Task: estimate the PET-OMAD-S+D3(BJ) (machine-learned potential) result for C6H8N10O10 (P-1) (under biaxial strain of +0.5% in the (001) plane).
Answer: atomic volume 10.0 Å³ per atom
Measurements on unstrained C6H8N10O10 (P-1) find a volume of 10.11 Å³/atom (173 K, diffraction).

Task: estimate the SG4 result for Pt4Ag3Sn intermetallic (I4/mmm) (under biaxial strain of -2.4% in the (110) plane).
Answer: atomic volume 15.7 Å³ per atom

Q: What does vdW-DF2 give for OCl2 (I41/amd)?
A: The atomic volume is 21.9 Å³ per atom.

Q: What does r²SCAN give for tantalum vanadium germanide (TaV2Ge2) (P4/mbm) (ε_[100] = -1%, uniaxial)?
A: The atomic volume is 14.8 Å³ per atom.

Task: estimate the GGA-PBEsol result for chalcopyrite CdGeP2 (I-42d) (+2.4% biaxial strain in the (110) plane).
Answer: atomic volume 22.9 Å³ per atom
Measurements on unstrained CdGeP2 (I-42d) find a volume of 22.15 Å³/atom (diffraction).

Task: estimate the MS1 result for BaTeBr (Immm).
Answer: atomic volume 40.7 Å³ per atom

Task: estimate the r²SCAN+SOC result for scandium titanium bismuth phosphide (ScTi3Bi2P2) (P-6m2) (ordering with P3m1 symmetry, 28% of pairs unlike).
Answer: atomic volume 19.6 Å³ per atom

Task: estimate the MACE-MPA-0 (machine-learned potential) result for Y3PS2 (C2/m) (atomic ordering with Immm symmetry).
Answer: atomic volume 21.8 Å³ per atom